## RuO2 in P42/mnm
DFT (PBE) results
remark: doubtful: it includes the strain energy of another functional's geometry
formation energy: -1.02 eV per atom
experiment: formation enthalpy -72.8 kcal/mol (298 K)

## Ni5Ag2 in C2/m, (1 0 0) face, t_film = 10.2 Å
PET-OMat-S (machine-learned potential) results
surface energy: 1.65 J/m²

## indium monochloride in Cmcm, (0 0 1) face, t_film = 9.0 Å
DFT (PBE) results
ionization energy: 5.24 eV

## nickel in Fm-3m
DFT (PBEsol) results
volume: 10.4 Å³ per atom
experiment: volume 10.94 Å³/atom (293 K, diffraction)

## norsethite BaMgC2O6 in R-3m, (11-20) face, t_film = 10.1 Å
r²SCAN+D4 results
remark: doubtful: it includes the strain energy of another functional's geometry
surface energy: 1.00 J/m²

## SiSn in P3m1
DFT (PBE) results
calculated widest gap near the Fermi level: 0.396 eV
calculated gap between filled and empty levels: 0.396 eV

## Si2N2O in Cmc21, (010) surface, 11.0 Å film
HSE06@PBE results
calculated smallest direct gap: 4.758 eV

## InGa4AlN6 in P3m1, neutral In-on-Ga antisite (site 2 of 4), 36-atom cell, from the pure elements
SevenNet-l3i5 (machine-learned potential) results
formation energy: 1.33 eV

## Co2AlBi in P21, (0 0 1) face, t_film = 15.0 Å
DFT (PBE) results
mean distance to the nearest neighbour: 2.432 Å
distance between the film's outermost nuclei: 15.37 Å
shortest distance between two atoms: 2.306 Å

## NiAs-type chromium monoantimonide in P63/mmc, (11-20) face, t_film = 8.0 Å
DFT (PBEsol) results
work function: 4.65 eV

## Pb2SeTe in R-3m, (11-20) face, t_film = 9.0 Å
DFT (PBE) results
surface energy: 0.23 J/m²

## SnSiGe2 in R3m, (11-20) face, H-terminated 4.1 Å slab
MACE-MPA-0 (machine-learned potential) results
surface energy relative to the bulk and H2 molecules: 0.179 J/m²